{"compound": "ZnBa2Si2O7", "space_group": "C2/c", "method": "LDA", "volume [Å³ per atom]": 14.2, "observed": "volume 14.81 Å³/atom (293 K, diffraction)"}
{"compound": "shandite-type Sn2Co3S2", "method": "PBEsol", "volume [Å³ per atom]": 15.0, "observed": "volume 15.54 Å³/atom (diffraction)"}
{"compound": "CrOCl", "space_group": "Pmmn", "method": "RPBE", "remark": "it relaxed far from the starting structure", "volume [Å³ per atom]": 19.9}
{"compound": "vacancy-ordered double perovskite rubidium hexabromostannate(IV)", "method": "MS2", "volume [Å³ per atom]": 35.0}